Within PBE, monoclinic LuYNi4Si4 (C2/m, No. 12) (+1.5% isotropic strain within the (001) plane) is found to have a mean atomic volume of 15.1 Å^3/atom.

Sn3GeO4 (C2/m) (at 3 GPa) was studied in rev-vdW-DF2, where its mean atomic volume equals 16.0 Å^3/atom.

rhombohedral Zn2HfPbO6 (R3, No. 146) was studied in PBEsol, where its mean atomic volume equals 11.8 Å^3/atom.

Within PBE, tetragonal Nb3WCo12 (P4/mmm, No. 123) is found to have a mean atomic volume of 11.9 Å^3/atom.

rhombohedral La2TiBiO6 (R3, No. 146) was studied in SevenNet-0 (machine-learned potential), where its mean atomic volume equals 16.2 Å^3/atom.

Within PET-OMat-S (machine-learned potential), rhombohedral TaW (R-3m, No. 166) is found to have a mean atomic volume of 17.6 Å^3/atom.

SnSi11 (Cm) (-0.75% uniaxial strain along [001]) was studied in PBE, where its mean atomic volume equals 21.4 Å^3/atom.

V4FeS8 (F-43m) was studied in r²SCAN, where its mean atomic volume equals 17.8 Å^3/atom.

monoclinic Be3CdO4 (Pm, No. 6) (-1.5% isotropic strain within the (001) plane) was studied in CHGNet 0.3.0 (machine-learned potential), where its mean atomic volume equals 9.6 Å^3/atom.

Within PBEsol, monoclinic HfSnO4 (Cm, No. 8) is found to have a mean atomic volume of 14.3 Å^3/atom.

InFeO3 (P63/mmc) (-1% biaxial strain in the (0001) plane) was studied in PET-OMat-S (machine-learned potential), where its mean atomic volume equals 12.2 Å^3/atom. In the lab, unstrained InFeO3 (P63/mmc) shows a volume of 11.67 Å³/atom (296 K, diffraction).

Within r²SCAN, cubic HfZr3C4 (Pm-3m, No. 221) (under uniaxial strain of -1% in the [111] direction) is found to have a mean atomic volume of 12.8 Å^3/atom.

monoclinic W3TaSi5 (Cm, No. 8) was studied in SevenNet-l3i5 (machine-learned potential), where its mean atomic volume equals 14.7 Å^3/atom.

monoclinic Cu2GeS3 (+2% isotropic strain within the (001) plane) was studied in CHGNet 0.3.0 (machine-learned potential), where its mean atomic volume equals 18.9 Å^3/atom.

cubic TiMo (Pm-3m, No. 221) was studied in r²SCAN, where its mean atomic volume equals 15.7 Å^3/atom.

Within PBEsol, MnCoS (F-43m) is found to have a mean atomic volume of 12.7 Å^3/atom.

tetragonal Sr2ZrNbO6 (P4/mmm, No. 123) (P = 4 GPa) was studied in PBE, where its mean atomic volume equals 13.7 Å^3/atom.

trigonal SnO2 (P3121, No. 152) was studied in LDA, where its mean atomic volume equals 14.7 Å^3/atom. Measurements on SnO2 (P42/mnm) find a volume of 11.91 Å³/atom (diffraction).

cubic Rb2MoO4 (Fd-3m, No. 227) was studied in LDA, where its mean atomic volume equals 18.1 Å^3/atom. In the lab, Rb2MoO4 (C2/m) shows a volume of 20.24 Å³/atom (diffraction).

orthorhombic ZnGeP2 (Pna21, No. 33) was studied in PET-OMat-S+D3(BJ) (machine-learned potential), where its mean atomic volume equals 19.8 Å^3/atom. In experiments on ZnGeP2 (I-42d), the volume is 20.05 Å³/atom (diffraction).

Within r²SCAN, hexagonal Ba2H3NO6 (P-62m, No. 189) (under uniaxial strain of +1% in the [0001] direction) is found to have a mean atomic volume of 13.3 Å^3/atom. In the lab, unstrained Ba2H3NO6 (P-62m) shows a volume of 13.09 Å³/atom (150 K, diffraction).

orthorhombic W2Ag (Fmmm, No. 69) (under uniaxial strain of +1.5% in the [100] direction) was studied in PBE, where its mean atomic volume equals 16.6 Å^3/atom.

Within CHGNet 0.3.0 (machine-learned potential), trigonal HfVTiO6 (P3m1, No. 156) (P = 5 GPa) is found to have a mean atomic volume of 9.7 Å^3/atom.

Within PBEsol, Tl2BiSbS4 (C2/m) is found to have a mean atomic volume of 25.5 Å^3/atom.

Within PET-MAD-S 1.6 (machine-learned potential), TiMo4 (Fmmm) is found to have a mean atomic volume of 15.9 Å^3/atom.

Within PET-OMat-S (machine-learned potential), 15R-SiC (+0.5% isotropic strain within the (0001) plane) is found to have a mean atomic volume of 10.6 Å^3/atom. In the lab, unstrained SiC (P3m1) shows a volume of 10.35 Å³/atom (diffraction).

monoclinic Bi3Sb (Pm, No. 6) was studied in PBEsol, where its mean atomic volume equals 33.5 Å^3/atom.

zinc-blende GaAs (F-43m) (-0.8% biaxial strain in the (001) plane) was studied in PET-OMat-S (machine-learned potential), where its mean atomic volume equals 23.6 Å^3/atom. In the lab, unstrained GaAs (F-43m) shows a volume of 22.59 Å³/atom (diffraction).

hexagonal Ba2Sn2Se3Te3 (P-6m2, No. 187) (P = 2 GPa) was studied in PBEsol, where its mean atomic volume equals 29.9 Å^3/atom.

rhombohedral CdZnC2S6 (R-3, No. 148) was studied in PET-OMat-S (machine-learned potential), where its mean atomic volume equals 19.2 Å^3/atom.

cubic Y3TlZnP4 (P-43m, No. 215) (under uniaxial strain of -1.6% in the [111] direction) was studied in SevenNet-0 (machine-learned potential), where its mean atomic volume equals 30.2 Å^3/atom.

tetragonal RbCuTiN2 (P-4m2, No. 115) (under uniaxial strain of -1.5% in the [100] direction) was studied in r²SCAN, where its mean atomic volume equals 16.6 Å^3/atom.